First-principles data

GW (G0W0@PBE) gives rock-salt RbBr (space group Fm-3m) a calculated energy band gap of 6.8 eV. When it is measured, the band gap is 7.2 eV (NaCl structure).
r²SCAN gives PbZn2Hg (space group F-43m) a calculated energy band gap of 0.0 eV.
GGA-PBEsol gives NbVO4 (space group Cmmm) (biaxially strained by +1.6% in the (001) plane, cell otherwise fixed) a calculated energy band gap of 0.0 eV.
GGA-PBEsol gives ferroelectric LiTaO3 (space group R3c) a calculated energy band gap of 3.8 eV. In experiments on it, the band gap is 4.6 eV.
GGA-PBE gives rutile germanium(IV) oxide (space group P42/mnm) a calculated energy band gap of 0.6 eV. In experiments on it, the band gap is 4.6 eV (rutile, single crystal, spectroscopic ellipsometry).
GW (G0W0@LDA) gives NaNbO3 (space group R3m) a calculated energy band gap of 4.0 eV. Experiment gives NaNbO3 (Pbcm) a band gap of 3.48 eV.
mBJ gives wurtzite magnesium selenide a calculated energy band gap of 4.1 eV. When MgSe (zinc blende, F-43m) is measured, the band gap is 4.05 eV (300 K).
GFN1-xTB (tight binding) gives Ti3SiO8 (space group Cmmm) a calculated energy band gap of 1.5 eV.